DFT results

At the HSE12s level, the (010) surface of MgY3Ir3Zn2 in Amm2 (6.1 Å film) shows a theoretical band gap E_g of 0.00 eV.
At the HSE06 level, the GaVO4 (110) surface in Cmcm (film thickness 4.6 Å) shows a theoretical band gap E_g of 4.03 eV.
At the HSE06 level, the MnNiSn (110) surface in F-43m (film thickness 4.1 Å) shows a theoretical band gap E_g of 0.00 eV.
At the HSE06 level, the (10-10) surface of LaScPd2Ga2 in P-3m1 (11.5 Å film) shows a theoretical band gap E_g of 0.00 eV.
According to HSE06, the RbMnSe2 (100) surface in I-4m2 (film thickness 3.9 Å) has a theoretical band gap E_g of 0.00 eV.
According to PBEsol, the NpAs2 (100) surface in P4/nmm (film thickness 9.8 Å) has a theoretical band gap E_g of 0.00 eV.
According to LDA, Ag2CuAl4 in Imm2 has a theoretical band gap E_g of 0.00 eV.
At the PBEsol level, the Zr4ZnGa (101) surface in P4/mcc (film thickness 8.2 Å) shows a theoretical band gap E_g of 0.00 eV.
In experiments on bulk BiO2 (C2/c), the band gap is 2.0 eV (powder). At the PBEsol+D3(BJ) level, the BiO2 (001) surface in C2/c (film thickness 11.9 Å) shows a theoretical band gap E_g of 0.00 eV.
At the HSE06 level, a (110)-oriented film of Pb3SnSe4 (≈12-Å-thick layer, film plane {100} in the underlying cubic frame) shows a theoretical band gap E_g of 1.15 eV.
According to r2SCAN, a (001) film of NiCu (about 12 Å thick, with Ru for the outermost Cu) has a theoretical band gap E_g of 0.00 eV.
In experiments on bulk Ga (phase not stated), the band gap is 0 eV (a metal, no gap). At the TM level, the Ga (010) surface in Cmcm (film thickness 12.0 Å) shows a theoretical band gap E_g of 0.00 eV.
According to HSEsol, Hf3RhPd2Al3 in P-62m has a theoretical band gap E_g of 0.00 eV.
As measured, bulk LiIO3 (P63) has a band gap of 4.37 eV (298 K). According to HSE06@PBE, the hexagonal LiIO3 (10-10) surface (film thickness 9.4 Å) has a theoretical band gap E_g of 5.27 eV.
At the WC level, the FeF2 (110) surface in C2/m (film thickness 3.7 Å) (remark: not the ground state; doubtful: the gap is so narrow that the bands may be crossed or inverted) shows a theoretical band gap E_g of 0.07 eV.
According to HSE06, Mg2Sc3Hf in P4/mmm has a theoretical band gap E_g of 0.00 eV.